Computed values

compound; space group; case; method; remark; result; measured
alpha′-InAg3; Pm-3m; Pt incorporated on the In sublattice, on 1 of 8 sublattice sites; r²SCAN; doubtful; ΔE_sub -0.1 eV; -
Al3Mo2V2; R-3m; -; vdW-DF-C09; -; DOS near EF (about ±0.4 eV) 0.627 states/eV per atom; -
CmO2; Fm-3m; -; LDA+U; doubtful; "DOS near EF (about ±0.4 eV) 0.536 states/eV per atom; near-EF spin polarization 99.82 %"; -
Co; -; (0001) film, about 15 Å thick, with Ni for the outermost Co; HSE; -; magnetic moment per atom 1.8 μB per atom; -
AuNiPd2(110); P4/mmm; t_film = 5.9 Å; r2SCAN+rVV10; -; calculated band gap 0.0 eV; -
Rh3InNa4Se8; R-3m; -; GGA-PBEsol; doubtful; "average high-frequency dielectric constant 12.32; n∞ (orientational average) 3.510"; -
AlGa3As4(11-20); P3m1; t_film = 6.0 Å; SevenNet-0 (machine-learned potential); -; surface energy γ 0.5 J/m2; -
IrY8Si15; P-6m2; -; r²SCAN; -; DOS near EF (about ±0.4 eV) 0.384 states/eV per atom; -
selenium; Pm-3m; -; r2SCAN+SOC; -; DOS near EF (about ±0.4 eV) 0.494 states/eV per atom; -
Ge8SSe5Te2; Pm; Sb incorporated on the Ge sublattice (site 6 of 8), on 1 of 16 sublattice sites; HSE; doubtful: it includes the strain energy of another functional's geometry; ΔE_sub 0.9 eV; -
BaLa4; I4/mmm; neutral Ba interstitial, 25-atom cell; OFR2; -; DOS near EF (about ±0.4 eV) 1.495 states/eV per atom; -
Cu5Pd7(100); C2/m; t_film = 3.6 Å; HSE12s; doubtful; DOS near EF (about ±0.2 eV) 0.526 states/eV per atom; -
Sn4Pb4Se3Te5; Cm; -; GGA-PBEsol; -; bulk modulus B 47 GPa; -
SnPt2Y(10-10); P63/mmc; t_film = 11.7 Å; HISS; -; calculated band gap 0.0 eV; -
Al4Cu3Ir4Mo(100); C2; t_film = 8.1 Å; vdW-DF3-opt1; -; calculated band gap 0.0 eV; -
Ni3Fr2S4; Fmmm; -; r2SCAN+rVV10; doubtful: it includes the strain energy of another functional's geometry; enthalpy of formation -0.9 eV per atom; -
LaZnAs2; P4/nmm; (100) surface, 6.1 Å film; HSE; -; calculated band gap 0.0 eV; -
MgBaPH; P3m1; -; GGA-PBEsol; -; calculated band gap 1.6 eV; -
Mg2Zn3S4Se; Imm2; -; GGA-PBEsol; -; lowest optical phonon frequency at Γ (imaginary shown as negative) 47.48 cm⁻¹; -
GaHf2N; P63/mmc; -; r2SCAN+SOC; -; calculated band gap 0.0 eV; -
InMgLiO3(010); Imm2; t_film = 6.4 Å; HSEsol; -; calculated band gap 3.6 eV; -
NiNb5; -; film with its surfaces parallel to the (010) planes, film thickness ~13 Å, {110}-oriented with respect to the parent cubic axes, Ta in place of the outermost Nb; optB88-vdW; -; work function Φ 4.4 eV; -
In3Ga2AlN6; R3; Cd substituting for Ga (site 1 of 2), 1 in 4; r²SCAN; doubtful: the moment doesn't fit the electron count, so bands are partly filled on this k-mesh; "total spin moment per cell 0.747 Bohr magnetons; maximum atom-resolved spin moment 0.126 Bohr magnetons"; -
TiTa2Ge2; P4/mbm; (100) surface, 13.4 Å film; HSEsol; -; DOS near EF (about ±0.2 eV) 0.396 states/eV per atom; -
Ga5P3As2; Cm; -; r²SCAN; -; harmonic average of the effective mass of holes over crystal directions 0.216 mₑ; -
In4Rh2IrBa; R-3m; -; HSE; -; DOS near EF (about ±0.2 eV) 0.417 states/eV per atom; -
SnPd2SrAs; P4/nmm; neutral As vacancy, 30-site supercell, all Δμ = 0 relative to the elemental phases; HSE; doubtful: it includes the strain energy of another functional's geometry; defect formation energy 1.0 eV; -
CuCsAs(010); C2/m; t_film = 4.1 Å; r2SCAN+SOC; -; IP 2.9 eV; -
InZr2; P63/mmc; neutral In vacancy, supercell of 36 atoms; GGA-PBEsol; -; DOS near EF (about ±0.4 eV) 1.128 states/eV per atom; -
CuGeAsS; R3m; -; r2SCAN-L; doubtful: it includes the strain energy of another functional's geometry; enthalpy of formation -0.2 eV per atom; -
Mg14Ge5O24; Pbam; -; r²SCAN; -; "cell parameter a 10.22 Å; b 14.51 Å; unit-cell parameter c 5.942 Å"; a = 10.231, b = 14.52, c = 5.947 Å (diffraction, on the paper's own axes)
Hg4CdSTe4; Imm2; -; PET-OMat-S (machine-learned potential); -; enthalpy of formation -0.2 eV per atom; -